DFT results

Crystal	Symmetry	Case	measured	Method	Remark	Calculated band gap E_g [eV]
α-MgH₂	-	-	-	B3LYP	-	5.5
rutile SnO₂	-	-1% uniaxial deformation along [001]	unstrained SnO2 (rutile, P42/mnm): band gap = 3.6 eV (direct, low temperature)	AM05	-	0.4
rock-salt LiBr	Fm-3m	-	band gap = 7.95 eV (NaCl structure)	PBE0@PBE	-	7.1
AlBN2	P3m1	-1.5% uniaxial strain along [1-100]	-	HSE06@PBE	-	5.5
Ru₅Rh	R32	-	-	GGA-PBEsol	-	0.0
delafossite AgInO₂	-	+4.5% (0001) biaxial strain	unstrained AgInO2 (R-3m): band gap = 2.0 eV	GGA-PBE	doubtful: the gap is so narrow that the bands may be crossed or inverted	0.1
wurtzite GaN	P63mc	-	band gap = 3.4 eV (wurtzite, optical)	r²SCAN	-	2.3
Al₂BP₃	I4̄m2	-0.5% uniaxial deformation along [100]	-	HSE	-	1.6